Computed values

## Zn2Cd3SSe4 (space group Imm2, #44)
DFT-PBEsol results
lowest zone-centre optic mode frequency (negative when imaginary): 36.92 cm⁻¹

## Sn7Ge (space group Cm), at 6 GPa
DFT-r2SCAN results
density of states N(E) averaged over approximately EF ± 0.2 eV: 0.040 states/eV per atom

## SnCd4S2Te3 (space group R3m)
DFT-PBEsol results
calculated minimum vertical band gap: 0.294 eV

## ordered In0.2Ga0.8Sb (space group Imm2, #44)
DFT-PBEsol results
ΘD (elastic): 240.0 K

## Rb2Mg2AsSb (space group P4mm)
DFT-PBEsol results
directional harmonic mean hole mass ⟨1/mh*⟩⁻¹: 0.508 m_e
VRH shear modulus G: 15.62 GPa
Hill Young's modulus EH: 38.38 GPa
elastic stiffness constant C11: 57.56 GPa
elastic stiffness constant C12: 7.82 GPa

## LiScTe2 (space group R-3m)
mTASK results
directional harmonic mean hole mass ⟨1/mh*⟩⁻¹: 0.344 m_e

## RaAlInTe4 (space group I222, #23), +1.2% uniaxial strain along [100]
DFT-PBEsol results
calculated minimum vertical band gap: 1.359 eV

## ordered Ga0.75In0.25N (space group R3m, #160)
DFT-PBEsol results
lowest zone-centre optic mode frequency (negative when imaginary): 73.90 cm⁻¹

## Zr3TaNi2 (space group Fmm2, #42)
DFT (LDA) results
density of states N(E) averaged over approximately EF ± 0.2 eV: 0.955 states/eV per atom

## Sr5MgSe6 (space group C2/m, #12)
r²SCAN+D4 results
calculated band gap: 2.73 eV

## NaCuHgSnSe4 (space group I-4, #82), -2.4% biaxial strain in the (110) plane
vdW-DF-C09 results
volume: 26.9 Å³/atom

## RbK3Zn2As2H2 (space group Pm, #6), -1.2% uniaxial strain along [001]
PBEsol+D3(BJ) results
calculated minimum vertical band gap: 1.695 eV

## ZnSe (space group I4/m)
DFT-PBEsol results
formation energy: -0.54 eV/atom
expt.: ZnSe (F-43m): formation enthalpy -39.9 kcal/mol, or -0.865 eV/atom

## Ge2SSeTe2 (space group Pm, #6)
r²SCAN+rVV10 results
density of states N(E) averaged over approximately EF ± 0.2 eV: 0.055 states/eV per atom

## kotulskite (palladium monotelluride) (space group P63/mmc, #194), -0.5% biaxial strain in the (0001) plane
N12 results
remark: without LO-TO splitting
highest phonon wavenumber at q = 0 (without LO–TO splitting): 183 cm⁻¹

## Na2SrSbF (space group P4/mmm), on the lattice of Na2SrBiF
evGW0@r²SCAN results
calculated minimum vertical band gap: 2.274 eV

## NiAl2 (space group P-62m, #189)
DFT-r2SCAN results
mass per unit volume: 4.758 g/cm³
mean nearest-neighbour (NN) spacing: 2.485 Å
a: 6.887 Å
c-axis length: 2.871 Å
⟨d⟩ from the Ni site to its 11 NNs: 2.592 Å

## magnesium peroxide (space group Pa-3, #205)
AM05 results
volume: 9.5 Å³/atom

## Sr3Ag2Mg2P4 (space group P-3m1, #164)
DFT-r2SCAN results
lowest zone-centre optic mode frequency (negative when imaginary): 56.92 cm⁻¹

## Hf2ZrSSe5 (space group P3m1, #156), on the lattice of Hf2TiSSe5
rVV10 results
lowest zone-centre optic mode frequency (negative when imaginary): 21.64 cm⁻¹

## LaRu2Ge2 (space group I4/mmm)
DFT-r2SCAN results
calculated band gap: 0.00 eV

## Ba2Au3Pb (space group Pmm2, #25)
PET-MAD-S 1.6 (machine-learned potential) results
remark: without LO-TO splitting
highest phonon wavenumber at q = 0 (without LO–TO splitting): 126 cm⁻¹

## TaTi3Mo4 (space group Pmmm, #47)
HISS results
remark: doubtful: it relaxed to a cell whose proportions differ from the given one's by over 8%
calculated band gap: 0.00 eV

## Ba4InGa5Si2 (space group Imm2, #44)
PET-OMat-S (machine-learned potential) results
volume: 29.4 Å³/atom

## InGa6As5Sb2 (space group Imm2, #44)
DFT-r2SCAN results
volume: 25.2 Å³/atom

## MgScCu2Ag2 (space group Imm2, #44)
DFT (LDA) results
remark: doubtful: it includes the strain energy of another functional's geometry
mixing enthalpy with respect to F-43m MgScCu4 and F-43m MgScAg4: 29.46 meV atom⁻¹

## CaHgF4 (space group P4/mmm, #123), 1 + 1 superlattice
DFT-PBEsol results
formation energy: -2.69 eV/atom

## Ga3SbTe2 (space group P-3m1)
rMS-RPBEl results
density of states N(E) averaged over approximately EF ± 0.2 eV: 0.365 states/eV per atom

## CuSnF6 (space group P-1, #2), -1.5% uniaxial strain along [010]
DFT-HSE06 results
total magnetic moment per atom: 0.12 μ_B/atom

## YAlCO (space group R-3m, #166)
DFT-PBEsol results
remark: doubtful
εs: 22.5

## antimony(III) telluride (space group Pnma, #62)
rVV10 results
calculated band gap: 0.40 eV
expt.: Sb2Te3 (R-3m): band gap 0.28 eV

## AuAg (space group P-3m1, #164)
PET-OMat-S (machine-learned potential) results
volume: 17.9 Å³/atom